Simulation summary

Pb4Sn3S7 (Imm2), -3% uniaxial strain along [100] by r2SCAN meta-GGA → volume 25.5 Å³ per atom
Sr2Ge3O8 (C2/m) by LAK (remark: doubtful: it includes the strain energy of another functional's geometry) → energy of formation -2.39 eV per atom
ZnZrF6 (R-3m), on the lattice of CdZrF6 by PBE0 → computed smallest direct gap 9.121 eV
BaRuN3 (Cmcm) by HSE06 hybrid DFT → computed band gap 0.00 eV
In2Ti2O7 (C2/m), +2% biaxial strain in the (001) plane by HSE06+BSE → refractive index at 589 nm with excitons 2.170
Mg3TeSe2 (Immm), +2% biaxial strain in the (010) plane by GLLB-SC → hole mass (harmonic mean over directions) 0.579 m_e
Gd2Zn2Cu (C2/m) by DFT (PBEsol) → energy of formation -0.29 eV per atom
Cd3Hg2S5 (Imm2) by HSE12 → computed band gap 1.60 eV
WSbBi (I4/mmm), +0.8% uniaxial strain along [001] by rev-vdW-DF2 → density of states within about 0.2 eV of the Fermi level 0.479 states/eV per atom, energy relative to the unstrained cell -0.002 meV/atom, uniaxial stress, positive in tension 0.333 GPa
MgZrCo2 (Fm-3m) by DFT (PBEsol) → volume 14.1 Å³ per atom
Sb2O3 (P63mc), at 8 GPa by DFT (PBEsol) → volume 12.7 Å³ per atom [experimental value: Sb2O3 (Fd-3m) at ambient pressure: volume 17.17 Å³/atom (diffraction)]
Zr2CrMnCo2 (Cmcm) by DFT-LDA → net moment 0.19 μB per atom
ordered Ba0.75Sr0.25TaIr (I4mm) by DFT (PBEsol) → energy of formation -0.25 eV per atom
LuCuP2 (P4/nmm) by DFT (PBEsol) → energy of formation -0.91 eV per atom
NpBr4 (I41/amd) by sX-LDA → net moment 0.60 μB per atom
Ni2VTaO6 (R3) by r2SCAN meta-GGA → net moment 0.20 μB per atom
Sc2Bi2Sb2Te9 (Cm) by optB88-vdW → hole mass (harmonic mean over directions) 0.261 m_e
Ta4Mo2C3 (P3m1) by DFT (PBEsol) (remark: without LO-TO splitting) → top optical phonon 674 cm⁻¹
CoPd4Zn (P4/mmm) by r2SCAN meta-GGA (remark: doubtful: the cell isn't fully relaxed) → volume 14.1 Å³ per atom
AgCuCdSiTe4 (I-4) by PET-OMat-S (machine-learned potential) → shear modulus (Hill average) 16.65 GPa, Young's modulus (Hill average) 44.17 GPa, elastic constant C11 57.24 GPa, elastic constant C12 36.23 GPa, elastic constant C13 35.42 GPa, elastic constant C33 54.17 GPa
Sc5BiSiSe3S2 (Cm) by PET-OMat-S (machine-learned potential) → bulk modulus 62 GPa
Ca2TaO3 (C2/m) by r2SCAN meta-GGA → density 6.956 g/cm³, β of the conventional cell 124.0 °
Cr2NbTe6 (P-31m) by DFT (PBEsol) (remark: not the ground state) → net moment 0.50 μB per atom
YTlSe2 (R-3m) by HSE06 hybrid DFT → computed band gap 1.83 eV